First-principles data

SbVAs2F2 in #187
functional: rev-vdW-DF2
theoretical band gap: 0.00 eV

GeSi3O8 in Immm, +0.75% biaxial strain in the (001) plane
functional: PBE
theoretical band gap: 3.72 eV

K2NaCl3 in I4/mmm, -1% biaxial strain in the (001) plane
functional: HSE06@PBE
theoretical band gap: 6.20 eV

MgZnO2 in P-6m2, -1% biaxial strain in the (10-10) plane
functional: WC
theoretical band gap: 1.25 eV
observed: MgZnO2 (alloy, P63mc): band gap = 4.5 eV (film)

wurtzite CdTe, -3% equibiaxial strain in (0001), other strain components zero
functional: HSE06@PBE
theoretical band gap: 1.41 eV
observed: CdTe (P63mc): band gap = 1.47 eV (film, UV-Vis absorption)

cubic SnCsBr3
functional: GW (G0W0 from PBE)
theoretical band gap: 1.39 eV

Al4Cu3Ni in #47, +2.4% axial strain in the [100] direction
functional: PBE
theoretical band gap: 0.00 eV

WLi2O4 in #227
functional: HSE06@PBE
theoretical band gap: 6.57 eV
observed: WLi2O4 (R-3): optical gap = 4.1 eV (direct allowed Tauc fit, UV-Vis Kubelka-Munk Tauc plot)

trigonal Se in #152
functional: HSE06@PBE
theoretical band gap: 1.68 eV
observed: band gap = 1.8 eV (grey (trigonal))

Sr2HfGeO6 in Fm-3m
functional: PBE+U
theoretical band gap: 4.55 eV

Sn2Si3Ge5 in Imm2, +3% uniaxial strain along [010], other dimensions held
functional: r2SCAN
theoretical band gap: 0.22 eV

LaCuAg2Cl6 in #225, at a pressure of 2 GPa
functional: PBE+D3
theoretical band gap: 0.00 eV

HfGeSi4N8 in #82, +0.5% axial strain in the [001] direction
functional: PBE
theoretical band gap: 2.58 eV

AlGa2Sb3 in #119
functional: PBEsol
theoretical band gap: 0.36 eV

MgPbSeTe in #156
functional: GW (G0W0 from PBE)
theoretical band gap: 1.39 eV

Cd2STe in P3m1, -1% uniaxial strain along [11-20]
functional: PBEsol
theoretical band gap: 0.00 eV